crystal & space group & measured & theory & volume [Å³ per atom] \\
\hline
SnGeS4 & I41/a & - & rev-vdW-DF2 & 24.3 \\
B2 MgSc & Pm-3m & - & PBEsol & 22.6 \\
Ga4As2BrCl & Pm & - & r²SCAN & 27.5 \\
NbSSe & P63mc & - & PBE+D3(BJ) & 20.1 \\
CaCdBr4 & C2/m & - & LDA & 28.6 \\
Cs2Pb2IBr5 & I4/mmm & - & PET-OMAD-S+D3(BJ) (machine-learned potential) & 40.1 \\
AgLiS & F-43m & - & PBE+D3 & 17.2 \\
Y6Sc4InGaN12 & C2/m & - & r²SCAN & 13.2 \\
silicon ditelluride & P-3m1 & - & PBE+D3(BJ) & 26.3 \\
Sn2S3Se & R-3m & - & MACE-MPA-0+D3(BJ) (machine-learned potential) & 23.5 \\
Ag2CuSn & Pmn21 & - & MACE-MPA-0 (machine-learned potential) & 17.8 \\
CuAl & R-3m & CuAl (C2/m): volume 14.03 Å³/atom (diffraction) & PET-MAD-S 1.6 (machine-learned potential) & 13.4 \\